First-principles data

r²SCAN run on rhombohedral Al3Sc2Ge in R-3m finished: DOS near EF (about ±0.2 eV) = 0.334 states/eV per atom, polarization-averaged intraband plasma energy = 3.102 eV, c-axis Drude plasma frequency = 2.938 eV, direction-averaged resistivity scaling figure of merit (ρ0λ) = 24.43 10⁻¹⁶ Ω m², (ρλ)_ab = 23.64 10⁻¹⁶ Ω m², ρλ figure of merit for c-axis transport = 26.18 10⁻¹⁶ Ω m²
PET-OMat-S (machine-learned potential) run on orthorhombic Al3As2Sb in Imm2 finished: compression modulus = 60 GPa
r2SCAN+D3(BJ) run on trigonal SnHfS4 in P3m1 finished: volume = 22.7 Å3/atom
r²SCAN run on rhombohedral Zn2Pb3S2Se3 in R3m, same cell size and shape as Pb3Sn2S2Se3 finished: mean nearest-neighbour distance = 2.728 Å, average Zn-site bond length (6 nearest neighbors) = 2.936 Å
HSE run on Y3LiAl3Ge2 in P-62m finished: E_f = -0.70 eV atom⁻¹
HSE06+D3(BJ) run on CuI in C2/m finished: lowest q = 0 optical phonon frequency ν_opt (minus sign if imaginary) = -63.17 cm-1
GGA-PBEsol run on K2HOCl in P21/m finished: volume = 20.5 Å3/atom
r²SCAN run on IrSn2 in Fm-3m finished: E_f = -0.30 eV atom⁻¹
SevenNet-l3i5 (machine-learned potential) run on CdHe2TiF6 in Fm-3m (remark: without LO-TO splitting) finished: highest-frequency Γ mode without LO–TO splitting = 630 cm-1
r²SCAN run on Ga5P4Sb in I-4m2 finished: orientationally averaged effective hole mass (harmonic average) = 0.208 m_e
r²SCAN run on rhombohedral Al7InAs5Sb3 in R3m (remark: without LO-TO splitting) finished: highest-frequency Γ mode without LO–TO splitting = 379 cm-1
HISS run on rhombohedral RuLaBa2O6 in R-3, +2% [11-20] uniaxial strain (remark: not the ground state) finished: maximum site-projected spin moment = 1.976 Bohr magnetons, elastic strain energy = 2.243 meV/atom, uniaxial tensile stress (negative in compression) = 2.637 GPa; vs experiment: unstrained RuLaBa2O6 (P-1): ordered moment = 1.96 μB (powder, for Ru, neutron diffraction)